First-principles data

Q: What does r²SCAN+D3(BJ)-ATM give for silver substituting for palladium in Nb$_{2}$Pd (P4/nmm, No. 129) (1 in 8)?
A: The ΔE$_{sub}$ is 1.09 eV.

Task: estimate the EV93 result for S substituting for N in H6AsNO4 (I-42d) (1 in 4) (remark: doubtful: the cell's symmetry or starting geometry may have kept it from a lower structure).
Answer: maximum spin magnetic moment on a single atom 0.001 Bohr magnetons

Task: estimate the DFT (LDA) result for a neutral vacant titanium site (site 2 of 3) in Ni$_{2}$P$_{3}$Ti$_{4}$ (Amm2, No. 38) (36-atom cell, from the pure elements) (remark: doubtful: it includes the strain energy of another functional's geometry).
Answer: defect formation energy 2.58 eV

Task: estimate the WC result for the GeO$_{4}$Zr(010) surface (P2$_{1}$/c, No. 14) (9.3 Å film).
Answer: valence band maximum below the vacuum level 7.57 eV

Q: What does hybrid DFT (HSE06) give for AgBr$_{4}$CuZn (P222, No. 16)?
A: The hole effective mass (harmonic mean over directions) is 1.096 mₑ and the mixing enthalpy with respect to P-42m Cu$_{2}$ZnBr$_{4}$ and P-42m Ag$_{2}$ZnBr$_{4}$ is 2.432 meV atom⁻¹.

Q: What does hybrid DFT (HSE06) give for the Pd$_{8}$Pt$_{2}$Sn(001) surface (C2/m, No. 12) (5.9 Å film)?
A: The work function is 5.00 eV.

Q: What does DFT (r2SCAN) give for the (100) surface of In3Ga2P5 (C2) (9.0 Å film)?
A: The γ$_{surf}$ is 1.20 J/m^2.

Task: estimate the DFT (r2SCAN) result for a neutral Fe vacancy (next to 1 Co, 4 Fe and 3 Ni) in Fe6CoNi (R-3m) (32-atom cell).
Answer: mean radial displacement of the defect's first coordination shell (positive outward) -0.062 Å and largest host-atom relaxation distance 0.154 Å

Q: What does DFT-PBEsol give for the CdO(101) surface (I4/mcm, No. 140) (8.0 Å film)?
A: The CBM depth below vacuum is 4.78 eV.

Task: estimate the hybrid DFT (HSE06) result for rhenium substituting for tungsten in beta-BW (Cmcm, No. 63) (1 in 14).
Answer: ΔE$_{sub}$ 0.50 eV

Task: estimate the PBEsol+DMFT result for a neutral vacant titanium site (site 1 of 2) in ordered TiMnRhGa$_{0.5}$Al$_{0.5}$ (P-4m2, No. 115) (32-atom cell).
Answer: long-time d-shell moment in the paramagnet (maximum over sites) 3.336 Bohr magnetons and largest equal-time local magnetic moment of any d shell 3.528 Bohr magnetons

Q: What does DFT-PBEsol give for Li4GeO4 (Cmcm)?
A: The static relative permittivity is 7.1.
As measured, it has a static permittivity of 6.99 (powder, Hakki-Coleman microwave resonator).

Q: What does DFT (r2SCAN) give for Au2PdSn (I-4m2)?
A: The unit-cell edge length a is 4.146 Å and the lattice constant c is 8.311 Å.

Q: What does DFT-PBEsol give for the AgAu(001) surface (Imma, No. 74) (12.1 Å film)?
A: The γ$_{surf}$ is 1.16 J/m^2.

Task: estimate the r²SCAN+rVV10 result for a neutral copper-on-sulfur antisite defect in CaCu$_{3}$S$_{3}$ (R-3, No. 148) (28-atom cell).
Answer: density of electronic states g(E) within roughly 0.4 eV on either side of the Fermi level 0.587 states/eV per atom

Q: What does hybrid DFT (HSE06) give for the Cu$_{4}$Y(001) surface (I4/mmm, No. 139) (8.9 Å film) (remark: doubtful: it includes the strain energy of another functional's geometry)?
A: The γ$_{surf}$ is 1.17 J/m^2.

Task: estimate the DFT-PBEsol result for Ge substituting for As (next to 3 Mo and 1 Nb) in MoNbAs3 (C2/m) (1 in 18).
Answer: density of electronic states g(E) within roughly 0.4 eV on either side of the Fermi level 0.459 states/eV per atom

Q: What does DFT-PBEsol give for the fergusonite LaNbO$_{4}$(110) surface (C2/c, No. 15) (4.9 Å film)?
A: The CBM depth below vacuum is 2.77 eV.

Q: What does DFT (r2SCAN) give for Ca substituting for Zn in wurtzite ZnSe (P63mc) (1 in 24)?
A: The theoretical maximum bandgap in the neighbourhood of the Fermi energy is 1.937 eV and the theoretical HOMO-LUMO gap is 1.937 eV.
Experimentally, undoped ZnSe (wurtzite, P63mc) has a band gap of 2.8 eV (0 K, direct).

Task: estimate the DFT-PBEsol result for manganese substituting for aluminum (next to 8 Al and 4 Ti) in HfGa2-type Al$_{2}$Ti (1 in 16).
Answer: density of electronic states g(E) within roughly 0.4 eV on either side of the Fermi level 0.543 states/eV per atom, electron spin polarization in an energy window around E$_{F}$ -3.15 %, total magnetic moment per cell 2.06 Bohr magnetons and maximum spin magnetic moment on a single atom 2.293 Bohr magnetons

Q: What does DFT (r2SCAN) give for Al substituting for Mn in MnBiAsO5 (P-1) (1 in 4) (remark: doubtful: the moment doesn't fit the electron count, so bands are partly filled on this k-mesh)?
A: The total magnetic moment per cell is 4.963 Bohr magnetons and the maximum spin magnetic moment on a single atom is 4.348 Bohr magnetons.

Task: estimate the HISS result for a neutral copper-on-gallium antisite defect in CuGaIrPd (F-43m, No. 216) (32-atom cell).
Answer: density of electronic states g(E) within roughly 0.4 eV on either side of the Fermi level 0.321 states/eV per atom

Task: estimate the DFT (LDA) result for the FeSiTa(100) surface (Pnma, No. 62) (9.2 Å film) (remark: doubtful: the result may owe much to the strain of another method's geometry).
Answer: density of electronic states g(E) within roughly 0.2 eV on either side of the Fermi level 0.899 states/eV per atom, electron spin polarization in an energy window around E$_{F}$ -13.85 % and maximum spin magnetic moment on a single atom 1.558 Bohr magnetons

Q: What does EAM (force field) give for the (110) surface of TiCoAl (Cmcm) (10.9 Å film)?
A: The γ$_{surf}$ is 1.63 J/m^2.